crystal & space group & case & expt. & theory & remark & result \\
\hline
Sc2TeSe & P-6m2 & +1.5% uniaxial strain along [0001] & - & PET-OMAD-S (machine-learned potential) & - & volume 22.1 Å³ per atom \\
ordered Sn$_{0.125}$Si$_{0.875}$ & R3, rhombohedral & - & - & r²SCAN & - & elastic constant C44 67.99 GPa; Poisson's ratio (Hill average) 0.191; Vickers hardness (empirical estimate) 9.537 GPa; longitudinal speed of sound in a polycrystal 7.056 km/s; transverse speed of sound in a polycrystal 4.362 km/s; elastic Debye temperature 530.2 K \\
Rb$_3$ZnF$_6$ & P$\bar{1}$, triclinic & - & - & PET-MAD-S 1.6 (machine-learned potential) & - & bulk modulus 38 GPa \\
CaO (burnt lime) & P6$_3$/mmc, hexagonal & - & CaO (Fm-3m): highest zone-centre phonon = 311 cm⁻¹ & LDA & without LO-TO splitting & highest zone-center phonon 400 cm⁻¹ \\
HfAuGa & F$\bar{4}$3m, cubic & - & - & HSE & - & lattice constant a 6.235 Å; density 12.20 g/cm³; mean distance to the nearest neighbour 2.700 Å; mean distance from Ga to its 4 nearest neighbours 2.700 Å \\
LaZnSi & P$\bar{6}$m2, hexagonal & +3% biaxial strain parallel to (0001), zero out-of-plane strain & - & HSE & - & density of states within about 0.2 eV of the Fermi level 0.501 states/eV per atom; mean Fermi velocity 4.700 10⁵ m/s; energy relative to the unstrained cell 25.95 meV/atom; mean in-plane stress, positive in tension 5.729 GPa \\
AuSH & P$\bar{1}$, triclinic & - & - & rev-vdW-DF2 & - & formation energy -0.06 eV per atom \\
CdHgZn$_2$Se$_4$ & Cm, monoclinic & uniaxial [100] strain of +2%, laterally clamped & - & MS2 & - & theoretical smallest direct gap 0.541 eV \\